| compound | space group | system | functional | remark | result | measured |
|---|---|---|---|---|---|---|
| A15 Nb3Sn | Pm-3n | neutral Sn vacancy, 32-atom cell | r2SCAN meta-GGA | - | electronic density of states near the Fermi level (within about 0.4 eV) 1.103 states/eV per atom | - |
| FeSe (iron selenide) | P4/nmm | sheet, 3-layer stack | rev-vdW-DF2 | doubtful | work function φ 4.58 eV | FeSe (P4/nmm): work function 5.05 eV (on the (001) face, by laser photoemission, on a cleaved crystal) |
| NbMoSe2Te2 | P-6m2 | neutral Te-on-Se antisite, 24-atom cell, from the pure elements | PET-OMAD-S (machine-learned potential) | doubtful: it includes the strain energy of another functional's geometry | E_form 0.67 eV | - |
| ZrW3O8 | P1 | - | DFT (PBE) | - | enthalpy of formation -1.98 eV atom⁻¹ | - |
| YSi2NbO8 | I-4 | F substituting for O (site 1 of 2), 1 in 16 | AM05 | - | computed largest gap near EF 2.669 eV; computed energy separation between the highest filled and lowest empty states 0.000 eV | - |
| LiPd2Sn | - | (110) film, thickness of about 9 Å, with substitution of the outermost Sn by Hf | DFT (PBE) | doubtful | electronic density of states near the Fermi level (within about 0.2 eV) 0.484 states/eV per atom | - |
| BiGe2SbTe5(010) | Cm | 6.1 Å thick film | DFT (PBEsol) | - | surface energy per unit area 0.17 J m-2 | - |
| Ga2InO6Sc | R3 | substitutional Cd on the Ga site (site 1 of 2), sublattice concentration 1/8 | DFT (PBEsol) | - | M_tot per cell 0.999 Bohr magnetons; max. atomic spin moment ms 0.098 Bohr magnetons | - |
| 6R-tantalum diselenide | - | sheet, 1-layer slab | PBE+D3(BJ) | - | cleavage energy 0.70 J m-2 | - |
| Sb2SeTe2 | R3m | sheet, 1-layer slab | PET-OMat-S+D3(BJ) (machine-learned potential) | - | cleavage energy 0.40 J m-2 | - |
| TiNb2N3 | Cmcm | Hf substituting for Nb (site 1 of 2), 12.5% Hf | DFT (PBEsol) | - | electronic density of states near the Fermi level (within about 0.4 eV) 0.385 states/eV per atom | - |
| B1 zinc oxide(110) | - | 15.1 Å thick film | SCAN | - | ionization energy 5.33 eV | ZnO (P63mc): ionisation energy 7.82 eV (photoemission threshold) |
| CsGeI3 (cesium germanium iodide) | R3m | neutral missing Cs atom, 45-atom host supercell, chemical potentials taken from the elemental phases | DFT (PBEsol) | - | E_form 3.60 eV | - |
| InGaAl2P4 | R3m | - | DFT (PBEsol) | - | lattice parameter a 3.932 Å; lattice parameter c 38.61 Å; mass per unit volume 3.493 g/cm³; ⟨dNN⟩ 2.379 Å; minimum nearest-neighbour distance 2.352 Å | - |
| Al4CuPt3 | R3 | substitutional Cd on the Al site (next to 2 Cu and 5 Pt), 12.5% Cd doping | DFT (PBE) | - | lattice parameter a 6.952 Å; lattice parameter c 8.529 Å; average nearest-neighbor distance at the 7-coordinate dopant site 2.763 Å; relative variation of the volume per atom 2.756 % | - |
| HgSe2Te2Zn3 | Cm | - | Stillinger-Weber (force field) | - | atomic volume 26.8 Å³/atom | - |